Calculated properties

* gamma-BrCu (F4̄3m, No. 216), 0.5 GPa: SevenNet-0 (machine-learned potential) V/N 22.9 Å^3/atom; vs measured: BrCu (F-43m) at ambient pressure: volume = 23.09 Å³/atom (diffraction)
* Al₂GaP₂Sb (I4̄m2, No. 119): GGA-PBEsol D_calc 3.692 g/cc, mean nearest-neighbour distance 2.433 Å, unit-cell parameter a 4.021 Å, length of lattice vector c 17.10 Å, ⟨dNN⟩ (Sb site, 4-fold coordination) 2.603 Å
* CHfZr (R3m, No. 160), fixed HfTiC cell: r²SCAN electrical resistivity at 300 K 18.2 μΩ·cm
* InAlN2 (R3m): WC average electron effective mass 0.13 m_e
* fluorite-type H₂La, -1.5% biaxial strain parallel to (001), zero out-of-plane strain: GGA-PBEsol resistivity–mean free path product in the basal plane 16.18 10⁻¹⁶ Ω m², c-axis resistivity–mean free path product 16.75 10⁻¹⁶ Ω m², E(ε) − E(0) 3.075 meV atom⁻¹, mean in-plane stress σ∥ (positive = tensile) -2.310 GPa
* delta-Al₃Pd₂: r²SCAN V/N 15.9 Å^3/atom
* cubic CaF₂: r²SCAN+rVV10 average electron effective mass 0.56 m_e
* NZr (Fm3̄m, No. 225), fixed ZrC cell: r²SCAN electron-phonon coupling parameter 1.098, electronic MFP λe (T = 300 K) 3.211 nm; vs measured: unstrained NZr (Fm-3m): electron–phonon coupling constant = 0.67
* face-centered cubic Zr: optB88-vdW V/N 23.1 Å^3/atom; vs measured: Zr (Im-3m): volume = 23.72 Å³/atom (diffraction)
* Os (P63/mmc), at 4.5 GPa: GGA-PBEsol V/N 13.8 Å^3/atom; vs measured: Os (P63/mmc) at ambient pressure: volume = 13.98 Å³/atom (diffraction)
* AlH3 (R-3c), +1.5% biaxial strain in the (0001) plane, other dimensions held: HSE06@PBE calculated E_gap 3.52 eV; vs measured: unstrained AlH3 (R-3c): optical gap = 3.72 eV (powder, UV-vis diffuse reflectance absorption edge)
* β-AlCo, 12 GPa: GGA-PBE electronic density of states near the Fermi level (within about 0.2 eV) 0.377 states/eV per atom, average electron speed at the Fermi level 3.054 10⁵ m/s, Voigt–Reuss–Hill shear modulus 132.1 GPa, E_VRH 332.7 GPa, C11 352.1 GPa, C12 169.1 GPa; vs measured: AlCo (B2, Pm-3m) at ambient pressure: Young's modulus = 300 GPa (250 K)